Calculations on the magnesium tin cadmium telluride MgSn2CdTe4 [No. 10] with BEEF-vdW yield a volume of 31 Å^3/atom.
Calculations on the Mn-Ir-In compound Mn2IrIn [No. 216] with DFT (PBEsol) yield a volume of 15 Å^3/atom.
Calculations on AgCu7 [P-6m2] with EAM (force field) yield a volume of 14 Å^3/atom.
With r2SCAN+D3(BJ), we obtain for thiourea (CH4N2S) [Pnma] (at 4.5 GPa) a volume of 9 Å^3/atom. As measured, CH4N2S (Pnma) at ambient pressure has a volume of 11.27 Å³/atom (diffraction).
With DFT (PBEsol), we obtain for the rubidium cobalt bismuth chloride RbCoBiCl6 [No. 149] (spins alternating (0001) planes) a volume of 31 Å^3/atom.
With PET-OMat-S (machine-learned potential), we obtain for the uranium palladium arsenide UPdAs2 [No. 129] a volume of 19 Å^3/atom.
With BEEF-vdW, we obtain for the titanium tantalum germanide TiTa2Ge6 [No. 21] a volume of 16 Å^3/atom.
With HSE06 hybrid DFT, we obtain for 3R-LaCuO2 (+1.6% biaxial strain in the (10-10) plane) a volume of 18 Å^3/atom. When unstrained LaCuO2 (R-3m) is measured, the volume is 18.10 Å³/atom (diffraction).
Calculations on the magnesium lutetium telluride Mg3LuTe4 [No. 65] with DFT (PBEsol) yield a volume of 27 Å^3/atom.
Calculations on the silver indium aluminum oxide AgInAl2O4 [No. 187] with DFT (PBEsol) yield a volume of 11 Å^3/atom.
Calculations on the magnesium copper bismuth antimonide Mg2Cu2BiSb [No. 115] with HSE06 hybrid DFT yield a volume of 21 Å^3/atom.
With DFT (PBEsol), we obtain for the Co-Al compound Co2Al3 [No. 164] (+2% biaxial strain in the (11-20) plane) a volume of 14 Å^3/atom.